Simulation summary

We ran B3LYP on half-Heusler CoZrSb and found that its Debye temperature is 392 K. Experimentally, it has a Debye temperature of 376 K (polycrystal, 96% dense, from elastic constants, from pulse-echo sound velocities).
We ran HSE06+D3 on B6P [R-3m] and found that its Debye temperature is 1416 K. Measurements on it find a Debye temperature of 1160 K (boron carbide type, from elastic constants, sound velocities).
When rock-salt KCl [Fm-3m] is calculated with PBE0, the Debye temperature is 234 K. Experiment gives it a Debye temperature of 230 K (approximate).
We ran HSE06+D3 on V2CAs MAX phase and found that its Debye temperature is 714 K. When V2CAs (P63/mmc) is measured, the Debye temperature is 444 K (211 MAX phase, calorimetric).
We ran HSEsol on cubic CaF2 and found that its Debye temperature is 521 K. In experiments on CaF2 (Fm-3m), the Debye temperature is 508 K (calorimetric, low-temperature heat capacity).
We ran r²SCANh on α-Sm [R-3m] (remark: perhaps far from converged in the k-mesh) and found that its Debye temperature is 184 K. Measurements on it find a Debye temperature of 147 K (calorimetric).
When NdAlGe [I41md] is calculated with r²SCAN0, the Debye temperature is 376 K.
When fluorite-type PbF2 is calculated with r²SCANh, the Debye temperature is 233 K. In experiments on PbF2 (Fm-3m), the Debye temperature is 218.8 K (fluorite, 298 K, from elastic constants, from room-temperature elastic constants, Hill average, resonance).
We ran HSE06 on Bi2Ca [Cmcm] and found that its Debye temperature is 159 K. When Bi2Ca (Cmcm) is measured, the Debye temperature is 157 K (orthorhombic ZrSi2 type, single crystal, calorimetric, low-temperature specific heat in 500 Oe).
We ran B3LYP on rock-salt VN [Fm-3m] and found that its Debye temperature is 872 K. Experiment gives it a Debye temperature of 527 K (NaCl type, 298 K, diffraction, X-ray Debye-Waller factors).
When α-Bi2O3 [P21/c] is calculated with r²SCAN0, the Debye temperature is 230 K. As measured, it has a Debye temperature of 316 K (α).
We ran r²SCANh on rutile MnF2 [P42/mnm] and found that its Debye temperature is 396 K. As measured, it has a Debye temperature of 402.7 K (rutile, 300 K, from elastic constants, Hill average of single-crystal constants, pulse ultrasonic).
When zinc-blende GaSb [F-43m] is calculated with HSEsol, the Debye temperature is 278 K. In experiments on GaSb (F-43m), the Debye temperature is 265 K (bulk value).
When Eu2O6S [C2/c] is calculated with r²SCAN0, the Debye temperature is 413 K. Measurements on it find a Debye temperature of 360 K (powder, calorimetric, common value for Y, La and Eu compounds, +/-50 K, heat-pulse calorimetry).
When body-centered cubic K is calculated with HSE06, the Debye temperature is 96.7 K. In experiments on it, the Debye temperature is 91 K (bcc).
We ran HSEsol on YbB6 [Pm-3m] and found that its Debye temperature is 627 K. Experiment gives it a Debye temperature of 274 K.
When chalcopyrite SnCdAs2 [I-42d] is calculated with r²SCANh, the Debye temperature is 240 K. As measured, it has a Debye temperature of 223 K (from elastic constants).
When wurtzite BeO [P63mc] is calculated with HSEsol, the Debye temperature is 1284 K. Measurements on BeO (P63mc) find a Debye temperature of 1173 K.
When rutile CrO2 [P42/mnm] is calculated with HSEsol, the Debye temperature is 841 K.
When rhombohedral V2O3 is calculated with HSE06, the Debye temperature is 685 K. In experiments on it, the Debye temperature is 621.3 K (α-Al2O3 type (trigonal), single crystal, 273 K, from elastic constants, from Hill average moduli, ultrasonic pulse).
We ran B3LYP on rock-salt PbTe and found that its Debye temperature is 175 K. In experiments on it, the Debye temperature is 176.9 K (from elastic constants, ultrasonic pulse echo).
We ran r²SCANh on AlNaGe [P4/nmm] and found that its Debye temperature is 343 K.
We ran r²SCANh on zinc-blende InAs [F-43m] and found that its Debye temperature is 255 K. Experimentally, it has a Debye temperature of 249 K (sphalerite).
We ran PBE0 on Cu3Mg(OH)6Cl2 [P-3m1] and found that its Debye temperature is 426 K.